Calculated properties

compound & space group & system & theory & result & measured \\
\hline
Kr & Im-3m & - & DSH & calculated lowest direct band-gap energy E$_{dir}$ 12.47 eV & Kr (Fm-3m): band gap 11.6 eV (exciton series limit in absorption and reflection) \\
In$_2$Al$_2$STe$_3$ & P3m1, trigonal & (0001) plane strained biaxially by +2% & HSE06+D3 & calculated lowest direct band-gap energy E$_{dir}$ 0.976 eV; directionally averaged hole effective mass (harmonic mean) 0.349 m₀; energy difference ΔE with respect to the unstrained lattice 6.215 meV atom⁻¹; half-trace of the in-plane stress tensor (compression negative) 1.539 GPa & - \\
LiAlSnSe$_4$ & I$\bar{4}$, tetragonal & - & HSE06 & calculated lowest direct band-gap energy E$_{dir}$ 2.729 eV; median ħω of optical transitions 6.423 eV & - \\
GaAlPAs & Cm, monoclinic & at the lattice parameters of InAlPAs & r²SCAN & calculated lowest direct band-gap energy E$_{dir}$ 1.278 eV & - \\
FeO4 & I-42m & on the lattice of RuO4 & LDA+SOC & calculated lowest direct band-gap energy E$_{dir}$ 1.195 eV & - \\
HgAl$_4$As$_4$S & R3m, rhombohedral & - & HSE06 & calculated lowest direct band-gap energy E$_{dir}$ 2.049 eV & - \\
CoPS & Pca21 & - & r²SCAN & calculated lowest direct band-gap energy E$_{dir}$ 1.778 eV & - \\
Ba$_2$MnZnO$_2$SeS & P3m1, trigonal & ↑↓↑↓ spin stacking of (0001) planes & evGW0@r²SCAN & calculated lowest direct band-gap energy E$_{dir}$ 2.095 eV & - \\